First-principles data

compound & symmetry & method & remark & bulk modulus B0 [GPa] & measured \\
\hline
PdNi2Si4 & R-3m, no. 166 & DFT-PBEsol & - & 172 & - \\
RbNa2Au3BiSb & R3m, no. 160 & SevenNet-l3i5+D3(BJ) (machine-learned potential) & - & 28 & - \\
Rb5CuBiSb & R3m, no. 160 & DFT-HSE06 & - & 13 & - \\
HfMoSi & P-62m & PET-OMAD-S (machine-learned potential) & - & 179 & - \\
HgIn2PbCl4 & C2/m & DFT-PBEsol & doubtful: it relaxed to a cell whose proportions differ from the given one's by over 8% & 21 & - \\
Au7Cd2Ga2 & C2/m, no. 12 & DFT-PBEsol & - & 106 & - \\
MgSnFeF6 & C2, no. 5 & PET-OMat-S (machine-learned potential) & - & 57 & - \\
YNiCuZn & R3m, no. 160 & PET-OMat-S (machine-learned potential) & - & 80 & - \\
Ta3V3Co10 & Imm2 & PET-OMat-S (machine-learned potential) & - & 222 & - \\
Ni6In2C & Fm-3m & DFT-PBEsol & - & 186 & - \\
Ca2RuGa3 & P63/mmc, no. 194 & PET-OMAD-S (machine-learned potential) & - & 69 & - \\
Sc4C3 & I-43d & PET-OMat-S (machine-learned potential) & - & 110 & bulk modulus = 157 GPa \\
Si8Se3S & Cm, no. 8 & rev-vdW-DF2 & doubtful: it relaxed to a cell whose proportions differ from the given one's by over 8% & 39 & - \\
SnPtS2Te2 & Pm, no. 6 & rVV10 & doubtful: it relaxed to a cell whose proportions differ from the given one's by over 8% & 45 & - \\
TaNbW2Co12 & Fmm2, no. 42 & MACE-MPA-0 (machine-learned potential) & - & 235 & - \\
Mg3La2Pd2 & C2/m, no. 12 & DFT-PBEsol & - & 62 & - \\